DFT results

orthorhombic CsPbBr3, uniaxial strain ε = -2.4% along [010] / HSE / lowest photon energy hν with α ≥ 10 μm⁻¹ 4.649 eV / optical reflectivity at a wavelength of 589 nm 11.53 % / 589 nm refractive index 2.029 / k (589 nm) 0.000 / 193 nm refractive index 1.814 / k (193 nm) 1.514
CdZnO2 [Pmmn] / GGA-PBEsol / D(E) averaged from about 0.2 eV below to about 0.2 eV above EF 0.129 states/eV per atom
Ag9Au [P4/m] / EAM (force field) / incompressibility 104 GPa
SrTiO3 [P4mm], lattice parameters set to BaTiO3 values / GGA-PBEsol / mean NN distance 2.057 Å / mean Sr-site bond distance (CN = 12) 2.827 Å
FeSi [P2_1/c], uniaxial strain ε = -0.8% along [100] / GGA-PBEsol / average volume per atom 11 Å³ per atom
CuGa2Te4 [Aem2] / MACE-MPA-0 (machine-learned potential) / E_form -0.3 eV per atom
cubic perovskite KZnF3, under biaxial strain of +2.4% in the (110) plane / GGA-PBEsol / static dielectric constant ε0 11; vs experimental value: unstrained KZnF3 (Pm-3m): static permittivity = 8.85
Ge3PO4F3 [R3] / optPBE-vdW / E_form -2.0 eV per atom
ordered NbS0.5Se0.5Te [P3m1] / TASK / D(E) averaged from about 0.4 eV below to about 0.4 eV above EF 0.704 states/eV per atom
Ti3VO8 [Pm] / r²SCAN (remark: doubtful: it includes the strain energy of another functional's geometry) / E_form -3.1 eV per atom
IF5 [Cmc2_1], under biaxial strain of +1% in the (001) plane / DD-r²SCANH / theoretical minimum direct energy gap 9.667 eV
HfTa2W8 [C2/m] / HISS / average volume per atom 16 Å³ per atom
AgAlSeSO8 [C2/m], ordered, space group C2/m, 100% unlike pairs / GGA-PBEsol / energy per atom referenced to the Cm atomic arrangement -2.555 meV/atom
stibnite Sb2S3 [Pnma], under biaxial strain of +1.5% in the (100) plane / rev-vdW-DF2 / average volume per atom 25 Å³ per atom; vs experimental value: unstrained Sb2S3 (Pnma): volume = 24.30 Å³/atom (diffraction)
AlSiO3 [P-31m], -1% uniaxial strain along [1-100] / r²SCAN (remark: doubtful) / effective mass of electrons 2.41 m₀
MnFe3 [P6_3/mmc] / GGA-PBEsol (remark: doubtful) / magnetization M 0.1 Bohr magnetons per atom
InGa2Te4 [Pm] / SCAN+rVV10 / D(E) averaged from about 0.4 eV below to about 0.4 eV above EF 0.178 states/eV per atom
Fe2Co3 [R-3m] / EAM (force field) / average volume per atom 11 Å³ per atom
TaCoSi [F-43m] / N12-SX / theoretical minimum direct energy gap 2.315 eV
2H-SiC [P63mc] / TPSS / average volume per atom 10 Å³ per atom; vs experimental value: volume = 10.34 Å³/atom (diffraction)
NbSnS2Se2 [P-3m1] / r²SCAN+rVV10 / E_form -0.8 eV per atom
CSe2 [P4_2/mnm], initialized in the P42/mnm phase / DFT-LDA (remark: doubtful: it includes the strain energy of another functional's geometry) / E_form 0.9 eV per atom
C14H8Fe2N6O4S4 [P-1], at 6 GPa / DD-RSH-CAM / maximum site-projected spin moment 3.674 Bohr magnetons
RbMnP [P4/nmm] / HSE / magnetization M 0.0 Bohr magnetons per atom